DFT results

r2SCAN+rVV10 gives LiAl<sub>2</sub>Se<sub>3</sub>I [#8] a lowest optical vibration at Γ of 36 cm⁻¹, a highest vibration at Γ, with the longitudinal shift of 423 cm⁻¹ and a mean frequency of the polar vibrations of 148 cm⁻¹.
r2SCAN+rVV10 predicts that GaAlF<sub>4</sub> [#15] has an energy of formation of -3.14 eV/atom.
DD-RSH-CAM with spin-orbit coupling predicts that KSn<sub>2</sub>Se<sub>4</sub> [#8] has a calculated excess of the least direct gap over the band gap by DD-RSH-CAM of 0.20 eV.
r²SCAN predicts that AlAsO<sub>4</sub> [#65] has a mean electron mass of 0.34 m_e.
r²SCAN gives Th5In3 [I4/mcm] a volume of 31.0 Å³/atom.
r²SCAN predicts that TiMoGeB2 [P3m1] has a net moment of 0.00 μB/atom.
r²SCAN predicts that CsNd<sub>2</sub>CuSe<sub>4</sub> [#63] has an energy of formation of -1.76 eV/atom.
r2SCAN+rVV10 predicts that AlAsCl<sub>6</sub> [#147] has a volume of 25.0 Å³/atom.
r2SCAN, for the best-conducting or the mean polarisation predicts that WC-type RuB has a photon energy at which transitions between bands give an ε2 of 1 for the best-conducting or the mean polarisation of 0.68 eV and an energy of the lowest plasmon for the best-conducting or the mean polarisation of 13.57 eV.
r²SCAN predicts that LiP<sub>4</sub> [#12] has a net moment of 0.00 μB/atom.
r²SCAN predicts that Sr<sub>2</sub>Pd<sub>2</sub>In [#15] has a volume of 25.7 Å³/atom. Experimentally, it has a volume of 25.54 Å³/atom (diffraction).
r²SCAN predicts that HfNbCN [#123] has a net moment of 0.00 μB/atom.
r2SCAN+rVV10 gives Ca2Tl5N [P-3m1] (wavelength: 633, thickness: 10) a chroma C* of 1, a share of sunlight that a flat surface absorbs of 30 %, a transmittance of daylight through a film 10 nm thick of 24 %, a width of the hyperbolic range of photon energy of 0.04 eV and a contrast of the reflectance between polarisations at 633 nm of 10 points.
r2SCAN+rVV10 gives KSnBr<sub>3</sub> [#148] a highest vibration at Γ, without the longitudinal shift of 173 cm⁻¹, a strongest Raman line between 120 and 400 cm⁻¹ of 150 cm⁻¹, a scattering efficiency of the strongest Raman line between 120 and 400 cm⁻¹ of 451.0 10⁻⁹ per cm and steradian, a scattering efficiency of all the Raman lines between 120 and 400 cm⁻¹, longitudinal ones aside of 752.2 10⁻⁹ per cm and steradian and a share of the strongest Raman line between 120 and 400 cm⁻¹ in the spectrum's area of 22 %.
r2SCAN+rVV10 gives Na3Cu3P2 [R-3m] a static permittivity of 18.6.
r²SCAN gives Sr<sub>7</sub>W<sub>4</sub>O<sub>19</sub> [#15] an energy of formation of -2.95 eV/atom.
r²SCAN gives KSb3O5 [P21/c] a volume of 19.1 Å³/atom. In experiments on it, the volume is 18.39 Å³/atom (diffraction).
linear response in PBEsol predicts that Ti<sub>3</sub>O [#182] has an electron-phonon coupling λ of 0.57.
r²SCAN predicts that TiSCl [Pmmn] (wavelength: 443, thickness: 10) has a least plasma energy over polarisations of 0.56 eV, a width of the clear window above the lowest plasmon of 0.00 eV, a reflectance at 443 nm of 27 %, a plasmonic quality −ε1/ε2 at 443 nm of 0.00, a lightness L* of 55 and a redness a* of -2.
rev-vdW-DF2 gives alpha-TiNI [#59] a density of 5.01 g/cm³, an energy above competing phases of 23 meV/atom and a states at Fermi level of 0.02 per eV per atom.
HSE06 predicts that Ar<sub>2</sub>BiScF<sub>6</sub> [#225] has a calculated band gap of 7.16 eV.
r2SCAN+rVV10 gives RaMo<sub>3</sub>Se<sub>3</sub> [#176] a net moment of 0.00 μB/atom.
r2SCAN+rVV10 predicts that CaTe<sub>3</sub> [#63] has an energy of formation of -0.80 eV/atom.
PBEsol gives Tc2Pt3B2 [P-3m1] a density of 15.54 g/cm³ and a states at Fermi level of 0.96 per eV per atom.